Computed values

Within DFT (PBE), CoNi7Si4 [P-3m1] (external pressure of 5 GPa) is found to have an average DOS within approximately ±0.4 eV of the Fermi level of 0.560 states/eV per atom.
Within DFT (PBEsol), baddeleyite-type titanium(IV) oxide [P2_1/c] is found to have a shortest distance between titanium and a neighbouring atom of 1.871 Å.
As measured, ZnSe (F-43m) has a shear modulus of 28.9 GPa (polycrystal, ultrasonic pulse-echo overlap) and a Young's modulus of 67.2 GPa (polycrystal, 298 K, chemical vapour deposited). Within DFT (PBEsol), wurtzite zinc monoselenide (remark: doubtful) is found to have a GH of 27.97 GPa, a Young's modulus E in the Hill approximation of 73.88 GPa, an elastic stiffness coefficient c11 of 107.9 GPa, an elastic stiffness coefficient c12 of 53.16 GPa, an elastic stiffness coefficient c13 of 41.88 GPa and an elastic stiffness coefficient c33 of 128.5 GPa.
Within DFT (PBEsol), titanium (Ti) [P6/mmm] is found to have an average DOS within approximately ±0.2 eV of the Fermi level of 0.975 states/eV per atom.
Within DFT (PBEsol), CdHg2Te3 [Imm2] ((010) in-plane biaxial strain of -2%) is found to have a V/N of 33.8 Å³ per atom.
Within DFT (PBE), In6AlP7 [R3m] is found to have a direction-averaged hole mass mh (harmonic mean) of 0.148 m_0.
Experiment gives CuSe (hexagonal CuSe, P63/mmc) a highest zone-centre phonon of 262 cm⁻¹ (powder, micro-Raman spectroscopy). cupric selenide (CuSe) [P4_2/mmc] was studied in PET-OMAD-S (machine-learned potential) (remark: without LO-TO splitting), where its maximum zone-center phonon frequency (no LO-TO splitting) equals 244 cm-1.
manganous sulfide (MnS) [P6_3/mmc] (external pressure of 5 GPa) was studied in DFT (PBEsol), where its magnetization M equals 0.00 μB per atom.
Ga3LuO6 [Cm] was studied in DFT (r2SCAN), where its effective mass of electrons equals 0.29 m_0.
LaNaTi2O6 [P4/mmm] was studied in DFT (PBE), where its GH equals 92.57 GPa, its Young's modulus E in the Hill approximation equals 236.7 GPa, its elastic stiffness coefficient c11 equals 316.9 GPa, its elastic stiffness coefficient c12 equals 88.85 GPa and its elastic stiffness coefficient c13 equals 121.0 GPa.
Within GFN1-xTB (tight binding), Ag2BrI [C2/m] ([010], [100] shear strain component = +3.6%) is found to have an energy difference ΔE with respect to the unstrained lattice of 2.395 meV/atom and a shear stress τ of 0.787 GPa.
In2Ga [P-62m] was studied in rev-vdW-DF2, where its theoretical bandgap equals 0.00 eV.
Within DFT (PBE), RuCoSi [Pm] (remark: doubtful: it includes the strain energy of another functional's geometry) is found to have a heat of formation of -0.34 eV/atom.
Hf3SnO8 [Amm2] was studied in MACE-MPA-0 (machine-learned potential), where its V/N equals 11.4 Å³ per atom.
Au2Na3Ag3Se4 [Cm] was studied in RPBE (remark: doubtful: it includes the strain energy of another functional's geometry), where its heat of formation equals -0.38 eV/atom.
Sr7CaTi8O24 [Pm-3m] ((111) in-plane biaxial strain of +1%, no out-of-plane cell relaxation) was studied in DFT (PBE), where its avg. NN distance rNN equals 2.133 Å, its shortest Sr–neighbor distance in the first coordination shell equals 2.783 Å and its longest center-to-vertex distance in the Sr coordination polyhedron equals 2.827 Å.
Within DFT (PBE), a 2D sheet of VSnS4 is found to have a magnetization M of 0.12 μB per atom.
Within SevenNet-l3i5 (machine-learned potential), barium ferroniobate (Ba2FeNbO6) [I4/mmm] is found to have a V/N of 13.8 Å³ per atom.
Ge2C3 [R3m] (external pressure of 8 GPa) was studied in rVV10, where its relative volume variation equals -6.945 %.
LiPdAl2 [Fm-3m] was studied in MACE-MPA-0 (machine-learned potential), where its wavenumber of the lowest-lying optical phonon at the Brillouin zone centre (negative if imaginary) equals 184.8 cm-1.
As measured, InGaO3 (P63/mmc) has a volume of 11.42 Å³/atom (diffraction). InGaO3 [Pm-3m] was studied in DFT (PBE), where its V/N equals 11.4 Å³ per atom.
Within DFT (PBE), Li3SrAlTe4 [P-43m] is found to have a wavenumber of the lowest-lying optical phonon at the Brillouin zone centre (negative if imaginary) of 46.09 cm-1, a ⟨ε∞⟩ of 5.624, an orientationally averaged refractive index in the long-wavelength limit of 2.372 and a Δn (ne − no) of 0.000.
Within DFT (PBEsol), palladium diphosphide (PdP2) [C2/c] (remark: without LO-TO splitting) is found to have a maximum zone-center phonon frequency (no LO-TO splitting) of 458 cm-1.
Within MACE-MPA-0+D3(BJ) (machine-learned potential), In3AlO6 [Cm] is found to have a V/N of 13.0 Å³ per atom.
As measured, unstrained AlAs (F-43m) has a band gap of 2.16 eV. Within GW (G0W0@PBE), zinc-blende aluminium arsenide [F-43m] (uniaxial [001] strain of +4.5%) is found to have a theoretical bandgap of 1.87 eV.
Si4Ge3C [P-43m] was studied in r²SCAN+rVV10, where its density of states at the Fermi level equals 0.028 states/eV per atom.
When SiC (R3m) is measured, the volume is 10.36 Å³/atom (diffraction). SiC [P-6m2] was studied in DFT (PBEsol), where its V/N equals 9.0 Å³ per atom.
Within DFT (PBE), WMo2 [I4/mmm] is found to have a ρλ product along [001] of 6.665 10⁻¹⁶ Ω m².
Within WC, CsLaSn2S6 [P4/mmm] is found to have a heat of formation of -1.01 eV/atom.
Measurements on unstrained NiO (Fm-3m) find a volume of 9.11 Å³/atom (diffraction). Within DFT (PBEsol), nickelous oxide (NiO) [R-3m] ((11-20) in-plane biaxial strain of +3%) is found to have a V/N of 9.0 Å³ per atom.
Experimentally, unstrained SiO2 (P6222) has a volume of 13.23 Å³/atom (diffraction). Within DFT (PBE), silicon(IV) oxide (SiO2) [P6_222] (uniaxial [1-100] strain of +1.5%) is found to have a V/N of 14.1 Å³ per atom.
Sc2InYN4 [Cmmm] was studied in DFT (PBE), where its mass density equals 5.688 g cm⁻³, its avg. NN distance rNN equals 2.324 Å, its unit-cell edge length a equals 6.536 Å, its b equals 9.429 Å, its unit-cell parameter c equals 3.313 Å and its ⟨d⟩ from the Y site to its 6 NNs equals 2.336 Å.